TiRh5 (Cmmm), -1% uniaxial strain along [001] / HSE06 / calculated band-gap energy 0.0 eV
Mn₂Co (#164) / optPBE-vdW (remark: doubtful) / E_form 0.0 eV atom⁻¹
Hf₃NbAl₂C₂ (#156) / SOGGA / cell volume per atom 16 Å³/atom
Sc2TiRh3 (P4/mmm) / r²SCAN+SOC / cell volume per atom 16 Å³/atom
BaCO3 (Imm2) / vdW-DF-C09 / cell volume per atom 15 Å³/atom; vs observed: BaCO3 (Pnma): volume = 15.22 Å³/atom (diffraction)
ordered Sn₀.₂₅Ge₀.₇₅S₀.₇₅Te₀.₂₅ (#6) / LDA (remark: doubtful: it includes the strain energy of another functional's geometry) / E_form -0.3 eV atom⁻¹
ordered Mg₀.₅Zn₀.₅S₀.₇₅Se₀.₂₅ (#6), uniaxial [010] strain of +0.8% / PBEsol / low-frequency dielectric constant 8
InFeB₂O₆ (#148), uniaxial [11-20] strain of -2% / PBEsol (remark: not the ground state; without LO-TO splitting) / highest-frequency Γ mode without LO–TO splitting 1226 cm-1